We ran DFT-HSE06 on CaTl2P2 (space group P63/mmc) and found that its calculated band gap is 0.00 eV.

We ran r2SCAN+rVV10 on Ba₃Sr₄O₇ (space group R3̄m) and found that its calculated band gap is 3.01 eV.

When ScAlCO (space group P6₃mc) is calculated with DFT-HSE06, the calculated band gap is 2.17 eV.

We ran an optimally tuned hybrid with spin-orbit coupling on magnesium iodate (space group P2₁) and found that its calculated band gap is 6.04 eV.

We ran DFT-HSE06 on rhombohedral lanthanum aluminum oxide and found that its calculated band gap is 5.28 eV. In the lab, it shows a band gap of 5.6 eV (perovskite).

We ran r2SCANh on Sr₇Mg₁₆PtP₁₆ (space group Cm) and found that its calculated band gap is 0.40 eV.

When CuAu-I In₀.₅Al₀.₅As (start: r²SCAN) is calculated with GW (G0W0 from r2SCAN), the calculated band gap is 1.72 eV.

When Ga₄GeC₄ (space group P6₃mc) is calculated with DFT-HSE06, the calculated band gap is 1.50 eV.

When BaCa₂Br₆ (space group P3̄1m) is calculated with DFT-HSE06, the calculated band gap is 5.96 eV.

When Cu₃AuAl₄Te₈ (space group P1) is calculated with DFT-HSE06, the calculated band gap is 2.01 eV.

When AcBiSe (space group I4/mmm) is calculated with DFT-HSE06, the calculated band gap is 0.00 eV.

We ran evGW0 on orthorhombic magnesium germanium nitride (space group Pna2₁) and found that its calculated band gap is 4.87 eV. In experiments on MgGeN2 (Pna21), the band gap is 4.28 eV (film, optical transmittance).